Computed values

As measured, TeBiBr (P3m1) has a thermal conductivity of 1.3 W/(m K) (295 K, less the electrons' part, experimental lattice part). r2SCAN+D3(BJ) gives trigonal TeBiBr in P3m1 a lowest optical phonon frequency at Γ (imaginary shown as negative) of 71.05 1/cm, an isotropic average of the lattice thermal conductivity tensor at room temperature of 2.273 W m⁻¹ K⁻¹, a κ_L (⊥ c, 300 K) of 3.034 W m⁻¹ K⁻¹, a c-axis κ_lat at room temperature of 0.751 W m⁻¹ K⁻¹ and an isotopically pure lattice thermal conductivity κ_pure at room temperature, averaged over x, y and z of 2.287 W m⁻¹ K⁻¹.
r2SCAN gives BeZn2Se3 in P3m1 a crystallographic density D_x of 4.989 g/cm³, an average nearest-neighbor distance of 2.341 Å, a cell parameter a of 3.891 Å, a c lattice constant of 9.565 Å and a mean distance between the selenium site and the 4 closest atoms of 2.387 Å.
PBEsol+SOC predicts that cubic PdPtIn2 in Fm-3m (same cell size and shape as PdNiIn2) has a density of states N(E) averaged over approximately E_F ± 0.2 eV of 0.327 states/eV per atom.
PBEsol predicts that rhombohedral Mg4S3O5 in R3 has a transverse sound velocity v_t of the polycrystalline aggregate of 3.857 km/s and a Debye temperature from elastic constants of 551.5 K.
mBEEF predicts that NiAu3 in P4/mmm (-4.5% biaxial strain in the (001) plane, other dimensions held) has a density of states N(E) averaged over approximately E_F ± 0.2 eV of 0.511 states/eV per atom and an average Fermi velocity of 5.828 10⁵ m/s.
HSE06 gives tetragonal WVSi4 in P4/nmm a theoretical bandgap of 0.00 eV.
HSE06 gives monoclinic ordered Ta0.75Nb0.25As in C2 a ΔE_f of -0.77 eV per atom.
HSE06+D3(BJ) predicts that Hf2Se3Te in P3m1 (remark: without LO-TO splitting) has a maximum zone-center phonon frequency (no LO-TO splitting) of 237 1/cm.
LDA predicts that tetragonal Zr2AuAs4 in P-4m2 has a density of states N(E) averaged over approximately E_F ± 0.2 eV of 0.256 states/eV per atom.
r2SCAN predicts that tetragonal ScZrTi2P2 in I4mm has a lowest optical phonon frequency at Γ (imaginary shown as negative) of 169.2 1/cm.
vdW-DF2 predicts that Pb5S2Se3 in I4/mmm has a V/N of 31.5 Å3/atom.
r2SCAN predicts that monoclinic Mg4GeTe3S2 in Cm has a hole effective mass (harmonic mean over directions) of 0.148 m_e.
PBEsol predicts that orthorhombic Zr3AgAu5Al3 in Imm2 has a Debye temperature from elastic constants of 189.3 K.
r2SCAN predicts that tetragonal Fr5CuO2Te in P4/mmm ((110)-plane biaxial strain: -2%) (remark: without LO-TO splitting) has a maximum zone-center phonon frequency (no LO-TO splitting) of 619 1/cm.
r2SCAN50 gives Cd6TeS4Se in Cm a theoretical bandgap of 4.19 eV.
MACE-MPA-0 (machine-learned potential) predicts that triclinic Hf2Pt2ZnHg in P-1 (remark: doubtful: the cell and its end members may not have kept one structure) has an energy relative to the composition-weighted average of HfPtZn and HfPtHg in their Cmcm forms of 0.796 meV atom⁻¹.